(POCl3)(Cl2) (P1) was studied in r2SCAN+D4, where its volume equals 29.0 Å³/atom.
KLaF4 (I41/amd) was studied in PBE, where its volume equals 17.6 Å³/atom.
Al₃FeO₆ (R3) was studied in HSE06, where its volume equals 8.9 Å³/atom.
InNi₂Sc₂ (Cmmm) was studied in r2SCAN, where its volume equals 17.4 Å³/atom.
Cr₂CCl₂ (P-3m1) was studied in r2SCAN+rVV10, where its volume equals 14.7 Å³/atom.
CuYK₂Sb₂ (P-4m2) was studied in r2SCAN, where its volume equals 32.0 Å³/atom.
Within r2SCAN+rVV10, Hg2O (C2/c) is found to have a volume of 18.7 Å³/atom.
Experiment gives PbSb2O6 (P-31m) a volume of 14.49 Å³/atom (diffraction). Within r2SCAN, PbSb2O6 (P-31m) is found to have a volume of 14.7 Å³/atom.
FeHf₂Si₂ (P4/mbm) was studied in r2SCAN, where its volume equals 15.8 Å³/atom.
Within r2SCAN, La2MgBi2 (P4/mbm) is found to have a volume of 32.4 Å³/atom.
Within r2SCAN, CoSr₂LiN₂ (P4₂/mnm) is found to have a volume of 17.7 Å³/atom.
LuRbSiO₄ (P2₁) was studied in HSE06, where its volume equals 15.8 Å³/atom.
Within r2SCAN, YAgSn (P63mc) is found to have a volume of 23.8 Å³/atom.
Within r2SCAN, V₄ScC₅ (R-3m) is found to have a volume of 9.5 Å³/atom.
As measured, UNTe (P4/nmm) has a volume of 19.60 Å³/atom (diffraction). UNTe (P4/nmm) was studied in r2SCAN, where its volume equals 21.9 Å³/atom.
VIrO₄ (P2/c) was studied in r2SCAN, where its volume equals 10.0 Å³/atom.
HgPtC₂N₂ (P2₁) was studied in r2SCAN+rVV10, where its volume equals 20.7 Å³/atom.
Within r2SCAN, RhRuMnGe (P4/nmm) is found to have a volume of 13.5 Å³/atom.
Within PBE, Co₄MgY (F-43m) is found to have a volume of 14.4 Å³/atom.
CsYbBr3 (Pnma) was studied in r2SCAN+rVV10, where its volume equals 35.9 Å³/atom.
U₂CaO₆ (Immm) was studied in r2SCAN, where its volume equals 12.8 Å³/atom.
Pd₂RbAs₂ (I4/mmm) was studied in r2SCAN, where its volume equals 24.2 Å³/atom.
Ag₂RbAs (P4/nmm) was studied in r2SCAN+rVV10, where its volume equals 28.4 Å³/atom.
Within r2SCAN+D4, SOCl₂ (P2₁/c) is found to have a volume of 23.7 Å³/atom.